At the HSE06 level, cubic LiAlSi (F-43m, #216) shows a calculated direct gap Eg,dir of 2.336 eV.
At the r²SCAN level, vacancy-ordered double perovskite Cs2SnBr6 (Fm-3m) shows a formation energy of -1.57 eV/atom.
As measured, AuCu (tetra-auricupride, P4/mmm) at ambient pressure has a density of 15.03 g/cm³. As measured, AuCu (P4/mmm) at ambient pressure has a = 2.8, c = 3.67 Å (X-ray diffraction). At the GGA-PBEsol level, L10 AuCu (under an applied pressure of 12 GPa) shows a unit-cell parameter a of 2.776 angstrom, a c-axis lattice parameter of 3.475 angstrom, a ρ of 16.15 g/cm³, an average nearest-neighbor distance ⟨dNN⟩ of 2.621 angstrom, a shortest bond length from Au to its first coordination sphere of 2.621 angstrom and a longest Au bond length in the first coordination shell of 2.776 angstrom.
When unstrained Mo (Im-3m) is measured, the resistivity is 5.3 μΩ cm (295 K). At the r²SCAN level, cubic Mo (molybdenum) (Im-3m, #229) (+3% strain along [111], no Poisson relaxation) shows a ρ(300 K) of 6.1 μΩ·cm.
According to GGA-PBEsol, tetragonal Cs2SnBr4Cl2 (I4/mmm, #139) has a volume of 33.8 Å³ per atom.
At the PET-OMAD-S (machine-learned potential) level, tetragonal BaPbW2O8 (I-4, #82) shows a Voigt–Reuss–Hill shear modulus of 22.13 GPa, a Hill-averaged Young's modulus of 59.63 GPa, a Γ-point frequency of the computational cell's topmost phonon branch of 901.1 cm^-1, an alloy formation enthalpy from the I41/a parent compounds PbWO4 and BaWO4 of 5.490 meV per atom, a Poisson's ratio (Hill) of 0.347 and a longitudinal sound velocity vl (polycrystalline) of 3.571 km/s.
In the lab, Ni3Sn2S2 (R-3m) shows a volume of 16.25 Å³/atom (diffraction). At the GGA-PBEsol level, shandite-type Ni3Sn2S2 (R-3m, #166) shows a volume of 15.8 Å³ per atom.
According to MACE-MPA-0 (machine-learned potential), rhombohedral HfSiC2 (R3m, #160) has a volume of 13.5 Å³ per atom.
At the r²SCAN level, fluorite-type PtSn2 (Fm-3m, #225) shows a N(E) within ~0.2 eV of EF of 0.316 states/eV per atom, an average band velocity magnitude at EF of 9.350 10⁵ m/s, a polarization-averaged intraband plasma energy of 5.894 eV and a (ρλ)_avg over directions of 14.61 10⁻¹⁶ Ω m².
According to r2SCANh, tetragonal Zn2SSe (P-4m2, #115) (-1% isotropic strain within the (001) plane) has a calculated E_gap of 2.90 eV.
According to GGA-PBE, cubic LuAl3 (Pm-3m, #221) (lattice parameters set to ScAl3 values) has a N(E) within ~0.2 eV of EF of 0.297 states/eV per atom and an average band velocity magnitude at EF of 8.062 10⁵ m/s.
Measurements on KF (Fm-3m) find a shear modulus of 16.7 GPa (NaCl structure, polycrystal, 298 K, Voigt-Reuss-Hill average of single-crystal constants, from single-crystal elastic constants), a Young's modulus of 41 GPa, a C11 of 64.8 GPa (single crystal, 300 K), a C12 of 15.2 GPa (cubic, single crystal, 295 K) and a C44 of 12.5 GPa (single crystal, 300 K). At the GGA-PBEsol level, KF (Fm-3m) shows a Voigt–Reuss–Hill shear modulus of 18.23 GPa, a Hill-averaged Young's modulus of 46.36 GPa, an elastic modulus C11 of 71.61 GPa, an elastic modulus C12 of 14.94 GPa, an elastic modulus C44 of 13.47 GPa and a Γ-point frequency of the computational cell's topmost phonon branch of 202.6 cm^-1.
In the lab, MoB2 (phase not stated) at ambient pressure shows a Young's modulus of 569 GPa. According to PET-OMAD-S (machine-learned potential), alpha-MoB2 (P6/mmm) (at 15 GPa) has a Voigt–Reuss–Hill shear modulus of 208.9 GPa, a Hill-averaged Young's modulus of 519.1 GPa, an elastic modulus C11 of 651.5 GPa, an elastic modulus C12 of 137.6 GPa, an elastic modulus C13 of 232.5 GPa and an elastic modulus C33 of 518.9 GPa.
At the HSE06+D3(BJ) level, rhombohedral BAl3As4 (R3m, #160) shows a calculated direct gap Eg,dir of 1.091 eV.
In the lab, Cs2SnCl6 (Fm-3m) shows a band gap of 3.9 eV (vacancy-ordered double perovskite). According to HSE06@PBE, vacancy-ordered double perovskite Cs2SnCl6 (Fm-3m) has a calculated E_gap of 4.03 eV.
At the GFN1-xTB (tight binding) level, gray tin (tin) (+1% [111] uniaxial strain) shows a total energy per atom referenced to zero strain of 0.851 meV per atom and a σ (uniaxial, tension positive) of 0.732 GPa.